Simulation summary

Formula; Symmetry; System; Theory; Remark; Result; measured
K2NiF4-type Sr2VO4; -; biaxially strained by +0.75% in the (110) plane; PET-OMat-S (machine-learned potential); -; volume 14.0 Å3/atom; unstrained Sr2VO4 (I4/mmm): volume 13.22 Å³/atom (diffraction)
TlGaBiI; P63mc; -; DFT (PBE); -; volume 39.3 Å3/atom; -
HfMn2; P63/mmc; +2% biaxial strain in the (11-20) plane; DFT (LDA); -; "unit-cell edge length a 4.822 Å; unit-cell parameter c 8.112 Å; crystallographic density Dx 12.01 g/cm³; mean distance to the closest neighbouring atom 2.483 Å; shortest Hf–neighbor distance in the first coordination shell 2.760 Å; maximum first-shell bond length around hafnium 3.011 Å"; unstrained HfMn2 (MgZn2 type, P63/mmc): a = 4.995, c = 8.213 Å (X-ray powder diffraction)
LaScAl2O6; P-3m1; -; DFT (PBEsol); -; "crystallographic density Dx 4.707 g/cm³; mean distance to the closest neighbouring atom 1.932 Å; unit-cell edge length a 3.446 Å; unit-cell parameter c 11.45 Å; mean distance between the scandium site and the 6 closest atoms 2.177 Å"; -
Cd2SeTe; P3m1; -1% uniaxial strain along [1-100]; AM05; -; "E_strain 0.405 meV atom⁻¹; σ_uniaxial (tensile > 0) -0.414 GPa"; -
In2GaAl2As5; R3m; biaxially strained by -1% in the (11-20) plane; PBE+D3(BJ); -; volume 24.8 Å3/atom; -
Al2AsSb; P3m1; +4.5% [1-100] uniaxial strain, lateral dimensions fixed; PET-OMat-S (machine-learned potential); without LO-TO splitting; highest optical phonon frequency at Γ 330 cm^-1; -
Cd2SSe; I212121; -1% biaxial strain in the (001) plane; DFT (r2SCAN); -; "maximum first-shell bond length around sulfur 2.557 Å; εzz (z normal to the (001) plane) 1.466 %"; -